DFT results

r2SCAN meta-GGA run on orthorhombic Mn3O8V2 finished: bulk modulus = 113 GPa; vs measured: bulk modulus 106 GPa (high-pressure X-ray diffraction to 12 GPa)
strained cells' levels (r²SCAN, without spin-orbit coupling) run on ScInSe3 (Cmc21) finished: electrons' deformation potential = 1.6 eV
AMSET (on r²SCAN's bands) run on Ca2Ge3O8 (C2/m), wavelength: 193, thickness: 2000, diameter: 80, bias: 5, gap: G0W0, bands: semilocal finished: mobility of electrons in the photodiode = 122.5 cm²/(V s), mobility of holes in the photodiode = 4.0 cm²/(V s)
r2SCAN meta-GGA run on Ga3Ni4Sc2 (No. 64), (101) slab, no spin finished: work function = 4.42 eV
r²SCAN+rVV10 run on BiITe (No. 156) finished: density = 6.68 g/cm³, energy above competing phases = -31 meV/atom, cohesive energy = 2.58 eV/atom; vs measured: density 6.91 g/cm³
HSE06 hybrid DFT run on S4Sc2Sr (No. 62) finished: theoretical least direct gap = 2.33 eV
HSE06 hybrid DFT run on Nb2O4Sr (No. 57) finished: energy of formation = -2.75 eV/atom
r2SCAN meta-GGA run on Al6FeGa2 (No. 189) finished: width of the hyperbolic range of photon energy = 0.00 eV, chroma C* = 3, lightness L* = 86, redness a* = 0.00, yellowness b* = -3, least plasma energy over polarisations = 2.80 eV
r²SCAN+rVV10 run on MgP2 (No. 12) finished: ratio of the second-greatest to the greatest of the three principal plasma energies = 0.56, share of sunlight that a flat surface absorbs = 58 %, transmittance of daylight through a film 200 nm thick = 2 %, plasmonic quality −ε1/ε2 at 555 nm = 0.00, reflectance at 555 nm = 30 %, contrast of the reflectance between polarisations at 555 nm = 13 points
r²SCAN+rVV10 run on Ca3NF3 (Pm-3m), (310) surface finished: surface energy = 0.94 J/m2
r2SCAN meta-GGA run on O4SbY (No. 14) finished: density = 5.97 g/cm³, energy above competing phases = 60 meV/atom, cohesive energy = 5.54 eV/atom
r2SCAN meta-GGA run on NZr4 (No. 10), (20-1) slab finished: surface energy = 1.93 J/m2
HSE06+D3 run on CdClS2Sb (No. 62) finished: theoretical band gap = 2.49 eV
r²SCAN+rVV10 run on Te-I finished: lattice thermal conductivity along a at 300 K by the Boltzmann equation in r2SCAN = 1.18 W/(m K), lattice thermal conductivity along b at 300 K by the Boltzmann equation in r2SCAN = 1.18 W/(m K), lattice thermal conductivity along c at 300 K by the Boltzmann equation in r2SCAN = 2.50 W/(m K), free path beyond which half of the heat is carried at 300 K by the Boltzmann equation in r2SCAN = 22.7 nm, mean lattice thermal conductivity with one isotope of each element at 300 K by the Boltzmann equation in r2SCAN = 1.64 W/(m K), share of the heat-carrying phonons' scattering that is by four-phonon collisions at 300 K by the Boltzmann equation in r2SCAN = 8.0 %; vs measured: thermal conductivity 2 W/(m K) (single crystal, in the basal plane), thermal conductivity 2.9 W/(m K) (along c, 300 K, bulk, lattice part)
r2SCAN meta-GGA run on AgCdInS3 (No. 8), (010) slab finished: surface energy = 0.43 J/m2
r²SCAN+rVV10 run on YSbSe3 (P21/m) finished: shear modulus = 16 GPa, Young's modulus = 41 GPa
r2SCAN meta-GGA run on K2LiO4V (No. 12) finished: net moment = 0.00 μB/atom
r2SCAN meta-GGA run on FeGe3Mn4 (No. 162), (10-12) slab finished: surface energy = 1.28 J/m2
r2SCAN meta-GGA run on RhSbTe (No. 198) finished: lattice thermal conductivity in its best direction at 300 K by the Boltzmann equation in r2SCAN = 16.22 W/(m K)
r2SCAN meta-GGA run on BaMgZn2 (No. 62), (001) slab finished: surface energy = 0.65 J/m2
Boltzmann equation in r²SCAN run on As7BiGa8 (No. 216) finished: ratio of the best direction's lattice thermal conductivity to the worst's at 300 K by the Boltzmann equation in r2SCAN = 1.00, lattice thermal conductivity in its worst direction at 300 K by the Boltzmann equation in r2SCAN = 18.41 W/(m K), mean width of the phonons, as a share of their frequency, at 300 K by the Boltzmann equation in r2SCAN = 0.50 %, mean lattice thermal conductivity in r2SCAN at 300 K = 18.4 W/(m K)
r2SCAN meta-GGA run on Au3Pd2Sr3 (No. 189) finished: net moment = 0.00 μB/atom
ensemble Monte Carlo (on r²SCAN's valleys corrected by HSE06) run on BeTe2Zn (No. 122), bands: hse06, direction: fastest, kelvin: 300, field: 100, length: 50 (remark: with couplings borrowed from higher states) finished: maximum drift velocity of electrons = 0.99 10⁷ cm/s, field at which electrons reach 90% of their maximum velocity = 40 kV/cm, fall of the electrons' velocity between the field of its maximum and twice that field = 8 %, drift velocity of electrons at 100 kV/cm = 0.95 10⁷ cm/s, mean energy of electrons at 100 kV/cm = 0.193 eV, mean velocity of electrons over their first 50 nm at 100 kV/cm = 1.14 10⁷ cm/s
r2SCAN meta-GGA run on N9ScTi9 (No. 2), (-121) slab finished: surface energy = 1.56 J/m2
r2SCAN meta-GGA run on Ni3Si5Y2 (No. 72), (021) slab, no spin finished: surface energy = 1.54 J/m2
r2SCAN meta-GGA run on AlGaMgTe4 (No. 82) finished: net moment = 0.00 μB/atom
r2SCAN meta-GGA run on MgMnTe2 (No. 115) finished: lowest optical vibration at Γ = 54 cm⁻¹
Ziman's formula (on r²SCAN's electron-phonon coupling, with PBEsol's spin-orbit correction) run on CuPd8Sb2 (No. 71) finished: rise of the phonon-limited resistivity with temperature at 300 K in r2SCAN, with any correction for spin-orbit coupling = 0.348 % per K
r2SCAN meta-GGA run on O19Os6Sr4 (No. 197) finished: shear modulus = 51 GPa, Young's modulus = 135 GPa
Boltzmann equation in r²SCAN+U run on Dy2MgO6Re (No. 14), temperature: 300 (remark: without scattering by spins) finished: mean lattice thermal conductivity at 300 K by the Boltzmann equation in r2SCAN+U = 4.71 W/(m K), lattice thermal conductivity in its worst direction at 300 K by the Boltzmann equation in r2SCAN+U = 4.37 W/(m K)
r²SCAN+U, for one domain at 0 K run on SrBiMnFeO6 (R3) finished: size of the longitudinal piezoelectric coefficient d along c = 9.1 pC/N
r2SCAN meta-GGA run on Zn2Ge3O8 (P4332) finished: energy of formation = -1.78 eV/atom